DFT results

As measured, Cu2ZnSnS4 (I-4) has a formation enthalpy of -467.6 kJ/mol. With GGA-PBEsol, we obtain for stannite Cu2ZnSnS4 a formation enthalpy of -0.49 eV per atom. With HSE, we obtain for Au2In2SeS3 [Cm] a formation enthalpy of -0.46 eV per atom. With r²SCAN+D4, we obtain for triclinic C4F12P2 [P-1] (remark: doubtful: it includes the strain energy of another functional's geometry) a formation enthalpy of -1.49 eV per atom. With GW (G0W0 from r²SCAN), we obtain for orthorhombic ScSbO4 [Cmmm] a calculated minimum direct energy gap of 3.775 eV.